First-principles data

| Crystal | Symmetry | Case | Functional | Remark | Result | experiment |
|---|---|---|---|---|---|---|
| monoclinic MoGeAs | C2/m | (20-1) slab | r²SCAN | - | E_surf 1.01 J/m² | - |
| cubic palladium monosilicide (PdSi) | P2_13 | - | isotropic Eliashberg theory in r2SCAN | - | superconducting Tc within the isotropic approximation to Eliashberg theory 0.1 K | PdSi (B31, Pnma): superconducting temperature = 0.93 K |
| orthorhombic Mg2CdZn2Se5 | Imm2 | - | r2SCAN+rVV10 | - | ρ_calc 4.57 g/cm3; signed distance to the hull of all other phases (positive above) 21 meV atom⁻¹; E_coh per atom 3.23 eV atom⁻¹ | - |
| hexagonal aluminum monosulfide (AlS) | P6_3/mmc | - | perturbation theory (r2SCAN) | - | high-frequency dielectric constant ε∞ used in the AMSET calculation 5.3 | - |
| cubic TiV2O7 | Pa-3 | - | GGA-PBEsol | - | heat of formation -2.60 eV atom⁻¹ | - |
| monoclinic Mg3ZnO4 | Cm | - | r2SCAN+rVV10, at 0 K, by one route | - | Psp 76.6 μC/cm² | - |
| rhombohedral PbSi3Te4 | R3m | - | r2SCAN+rVV10 | - | r2SCAN Boltzmann-transport lattice thermal conductivity κl along the best-conducting direction at 300 K 1.13 W/(m K) | - |
| triclinic Na3HgF7 | P1 | (010) slab | r²SCAN | may be polar | E_surf 0.24 J/m² | - |
| rhombohedral Ba12PtAu6 | R-3 | - | r²SCAN | - | volume 43.5 Å³/atom | - |
| tetragonal CaAl2SnAs4 | I-42m | - | r2SCAN+rVV10 | - | shear elastic modulus 17 GPa; Young's modulus 47 GPa | - |
| cubic Ca3SbN | Pm-3m | - | AMSET without the carriers' screening of phonons (r2SCAN's bands fitted to HSE06's, with spin-orbit coupling) | - | μp at 600 K from AMSET 48 cm²/Vs; maximum p-type power factor at 600 K from AMSET 5.5 μW/(cm K²); thermoelectric power from AMSET for 10¹⁹ holes/cm³ at 600 K 252 uV/K; peak p-type ZT at 600 K with an assumed lattice thermal conductivity 0.27; hole drift mobility along the second-best axis at T = 600 K from AMSET 48 cm²/Vs; intrinsic hole–polar-phonon scattering rate at 600 K 123.1 per ps | - |
| LaRhGa4Ge2 | P4/mmm | - | r²SCAN | - | heat of formation -0.54 eV atom⁻¹ | - |
| tetragonal GaAlP2 | P-4m2 | - | r²SCAN | - | shear elastic modulus 54 GPa; Young's modulus 136 GPa | - |
| monoclinic CuCd2GaS4 | Cm | - | r²SCAN | - | IIR of the most intense line 348 km/mol per formula unit; total IR intensity per unit volume 10.89 km/mol per Å³; fraction of the total IR intensity in the strongest line 18 %; maximum phonon frequency ω_max at the Gamma point (no NAC) 343 cm-1 | - |
| orthorhombic barium sulfate (BaSO4) | Pnma | - | HSE06 | - | calculated minimum direct band gap 8.18 eV; calculated band gap with SOC 8.13 eV | - |
| tetragonal silver orthosilicate (Ag4SiO4) | P4_2/n | - | HSEsol | - | calculated bandgap energy 1.97 eV | - |
| Na2CuAs | Cmcm | - | r²SCAN | - | K0 34 GPa | - |
| cubic YCu6O8I | Fm-3m | - | r²SCAN | - | K0 155 GPa | - |
| monoclinic Ga3SiCN3 | Pm | - | HSE06 | - | calculated bandgap energy 3.89 eV | - |
| orthorhombic Mg3CdO4 | Pmn2_1 | - | r²SCAN | - | volume 12.8 Å³/atom | - |
| orthorhombic MgZn4O5 | Cmc2_1 | - | r2SCANh | - | magnetization M 0.00 Bohr magnetons per atom | - |
| orthorhombic Ba6BiP3 | Pmn2_1 | wavelength: 355, thickness: 2000, diameter: 50, bias: 3, gap: HSE06, bands: semilocal | HSE06, with r2SCAN's spin-orbit correction | - | calculated bandgap of the photodiode absorber 1.26 eV | - |
| orthorhombic rhodium monoarsenide (RhAs) | Pnma | - | GGA-PBEsol | - | phonon-limited resistivity along the most conductive direction at 300 K 40.59 uOhm cm; electrical resistivity anisotropy ratio (max/min) 2.26; phonon-limited electrical resistivity at 77 K from the Ziman formula 8.71 uOhm cm; phonon-limited TCR at 300 K 0.359 % per K; electron momentum relaxation time at 300 K (Drude model) 9.5 fs; ħω_p (PBEsol) 3.11 eV | - |
| monoclinic Cu2Ga2SeS3 | C2 | - | HSE06 | - | calculated minimum direct band gap 1.94 eV; ρ_calc 4.65 g/cm3; signed distance to the hull of all other phases (positive above) 5 meV atom⁻¹ | CuGaS1.5Se0.5 (alloy, I-42d): optical gap = 2.14 eV (absorption) |
| orthorhombic SnGeSe2 | Pmc2_1 | - | strained cells' levels (r2SCAN, without spin-orbit coupling) | - | deformation potential constant for holes 2.8 eV | - |
| low-temperature Co3Sn2 | - | - | r²SCAN | - | ρ_calc 9.00 g/cm3; signed distance to the hull of all other phases (positive above) 96 meV atom⁻¹; E_coh per atom 4.04 eV atom⁻¹; density of states at the Fermi level 0.63 per eV per atom | - |
| B8 barium oxide | - | - | r²SCAN | - | r2SCAN Boltzmann-transport lattice thermal conductivity κl along the best-conducting direction at 300 K 4.99 W/(m K) | - |
| tetragonal AgInSiS4 | I-4 | - | r2SCAN+rVV10 | - | lowest optical phonon frequency at Γ 53 cm-1; maximum phonon frequency ω_max at Γ (with NAC) 555 cm-1; largest principal static dielectric constant 8.69 | - |
| orthorhombic Ga2GeO5 | Pnnm | - | r²SCAN | - | r2SCAN-BTE κl ∥ a at 300 K 2.51 W/(m K); κ_lat,b (300 K, BTE, r2SCAN) 3.41 W/(m K); lattice thermal conductivity along [001] at 300 K obtained by solving the BTE with r2SCAN force constants 3.64 W/(m K); phonon mean free path at 50% cumulative lattice thermal conductivity at 300 K (BTE, r2SCAN) 12.3 nm; isotropic average of the lattice thermal conductivity tensor at 300 K without isotopic disorder (phonon Boltzmann equation, r2SCAN meta-GGA) 3.23 W/(m K); relative weight of four-phonon processes in the scattering of heat-conducting phonons at 300 K (r2SCAN Boltzmann transport) 18.4 % | - |
| tetragonal PaPdGa5 | P4/mmm | - | the Boltzmann equation for a metal (r2SCAN, scaled by Ziman's formula, with PBEsol's spin-orbit correction) | - | Ziman resistivity ρe-ph at T = 77 K (r²SCAN plus SOC correction, if any) 3.73 uOhm cm | - |
| orthorhombic CdInSbTe | Pmn2_1 | temperature: 300 | HSE06 | - | lattice thermal conductivity along the c axis at 300 K (BTE, HSE06) 5.74 W/(m K) | - |
| ilmenite-type zinc metastannate | R-3 | - | HSE06 | - | calculated minimum direct band gap 3.23 eV; calculated band gap with SOC 3.14 eV | band gap = 3.7 eV (powder, optical absorption) |